DFT results

| Compound | Space group | System | Method | Remark | Highest zone-center phonon [cm-1] | lab value |
|---|---|---|---|---|---|---|
| GaAlP2 | P-4m2 | -2.4% biaxial strain in the (100) plane, other dimensions held | PBEsol | without LO-TO splitting | 465 | - |
| 1T-PtSe2 | P-3m1 | +2.4% biaxial strain in the (0001) plane | LDA | without LO-TO splitting | 213 | - |
| demicheleite-(I) (bismuth thioiodide) | - | +1.5% uniaxial strain parallel to [010] | PBE+D3(BJ) | without LO-TO splitting | 283 | BiSI (Pnma): highest zone-centre phonon = 284 cm⁻¹ (film, Raman) |
| KCuH3 | I4/mcm | +2.4% uniaxial strain along [110] | PET-OMat-S+D3(BJ) (machine-learned potential) | doubtful: the cells may differ in a second way, such as a distortion that only some of them made, so their differences needn't come from the stated change; without LO-TO splitting | 1531 | - |
| Cd$_{2}$SeS | P$\bar{4}$m2 | +1.5% (001) biaxial strain, out-of-plane dimension fixed | Stillinger-Weber (force field) | without LO-TO splitting | 361 | - |
| Na2Zn | I4/mcm | - | r2SCAN | doubtful: it relaxed to a cell whose proportions differ from the given one's by over 8%; without LO-TO splitting | 227 | - |
| Rb$_{2}$BrI | P4/mmm | lattice parameters set to Cs$_{2}$BrI values | PBEsol | without LO-TO splitting | 67 | - |
| Hf3NbO8 | P4/mmm | - | PBE | without LO-TO splitting | 664 | - |
| sodium bismuth oxide (NaBiO$_{2}$) | R$\bar{3}$m | - | MACE-MPA-0 (machine-learned potential) | without LO-TO splitting | 457 | - |
| Ge$_{3}$Si$_{3}$P$_{8}$ | C2 | - | PET-MAD-S 1.6 (machine-learned potential) | without LO-TO splitting | 487 | - |
| Al$_{5}$P$_{2}$As$_{2}$Sb | Imm2 | - | PBEsol | without LO-TO splitting | 425 | - |
| Sc2InAlO6 | R3 | - | MACE-MPA-0 (machine-learned potential) | without LO-TO splitting | 631 | - |